Calculations on ordered TiRh₂Si₀.₅Ge₀.₅ in Cmmm with PET-OMat-S (machine-learned potential) yield a lowest optical phonon frequency at Γ (imaginary shown as negative) of -34.05 cm^-1.

Calculations on BSi₂As in I-42d with MACE-MPA-0 (machine-learned potential) yield an elastic stiffness c44 of 61.07 GPa, a Poisson's ratio (Voigt–Reuss–Hill average) of 0.267, a Vickers hardness (empirical model) of 6.560 GPa, a polycrystalline longitudinal sound velocity of 6.117 km s⁻¹, a S-wave velocity of the polycrystalline material of 3.449 km s⁻¹ and an elastic-constant Debye temperature TD of 452.1 K.

Calculations on ordered Mg₀.₅Cd₀.₂₅Zn₀.₂₅Se₀.₅S₀.₅ in C2 with PET-OMAD-S (machine-learned potential) yield an E_f of -0.99 eV/atom.

Calculations on NbTlNa₂O₄ in I-42m (-1% (001) biaxial strain) with GAM yield a total (electronic + ionic) dielectric constant of 21.4.

Calculations on ordered Mg₀.₇₅Zn₀.₂₅O in Pm-3m (at 10 GPa) with PBEsol yield a volume of 9.0 A^3/atom.

With r2SCAN, we obtain for CdCaBaSb₂ in Cmc2₁ an average electron effective mass of 0.29 mₑ.

With PET-OMat-S (machine-learned potential), we obtain for hafnium dioxide in Pbca a volume of 13.2 A^3/atom. Measurements on it find a volume of 11.04 Å³/atom (diffraction).

Calculations on Sn₂Si₂Ge₃C in Cmm2 with HSE06 (remark: doubtful: it includes the strain energy of another functional's geometry) yield an E_f of 0.36 eV/atom.

With SG4, we obtain for Sn₇C₃ in Imm2 a volume of 21.9 A^3/atom.

With PBEsol+DMFT, we obtain for AlPd₂Ta in P4/mmm a maximum PM-phase persistent d-shell moment of 0.000 μ_B, a largest equal-time local magnetic moment of any d shell of 0.747 μ_B and a QP mass enhancement of 1.011.

Calculations on GaAgMg₂S₄ in I-42m with HLE16 yield an average electron effective mass of 0.38 mₑ.

With HISS, we obtain for YRh2Zn3 in P6/mmm a volume of 16.6 A^3/atom.

Calculations on AlScCu₂Se₄ in I-42m (+1% (001) biaxial strain) with HSE06 yield a volume of 23.3 A^3/atom.

With PET-OMat-S (machine-learned potential), we obtain for CrNb₃C₄ in Pm-3m (+1% (001) biaxial strain) (remark: without LO-TO splitting) a highest Γ-point phonon frequency of 578 cm^-1.

Calculations on Cu₂Ni₆C in Fm-3m with HSEsol yield a N(E) within ~0.2 eV of EF of 0.313 states/eV per atom.

With r2SCAN, we obtain for AlMn₂Mo in Fm-3m (-1.5% (001) biaxial strain) (remark: doubtful) a N(E) within ~0.2 eV of EF of 0.427 states/eV per atom, an average Fermi velocity of 3.483 10⁵ m/s, a spin polarisation in the vicinity of the Fermi level of -9.35 %, a highest spin moment of any atom of 3.428 μ_B, a strain energy per atom of 3.048 meV per atom and an average in-plane stress (tensile positive) of -2.124 GPa.